Calculated properties

MnCrHf4Nb2N6 (P4mm, no. 99) / r2SCAN / K0 240 GPa
Sc6Mn3Ni7Ga2 (C2/m, no. 12) / r2SCAN / K0 119 GPa
La2FeGe4 (Amm2) / r2SCAN / K0 75 GPa
Co2B6O9F3(NO3) (P3, no. 143) / r2SCAN+U+rVV10 / K0 74 GPa
LiAg4Fe3F14 (R-3m, no. 166) / r2SCAN / K0 70 GPa
GeTe (Cmcm) / r2SCAN+rVV10 / K0 27 GPa; vs experiment: GeTe (rhombohedral, R3m): bulk modulus 38.7 GPa (ceramic, 300 K, derived from ultrasonic sound velocities)
B2O3-II / r2SCAN / K0 174 GPa; vs experiment: bulk modulus 169.9 GPa (XRD equation of state)
ringwoodite (Mg2SiO4) / r2SCAN+rVV10 / K0 195 GPa; vs experiment: bulk modulus 184 GPa (γ (spinel))
CrP2O7 (P21/c, no. 14) / r2SCAN+U / K0 84 GPa
Ho2CrO5 (Pnma, no. 62) / r2SCAN+U / K0 151 GPa
ilmenite-type MnGeO3 (R-3) / r2SCAN+U / K0 184 GPa
TaMn2AlC2 (P63/mmc, no. 194) / r2SCAN / K0 184 GPa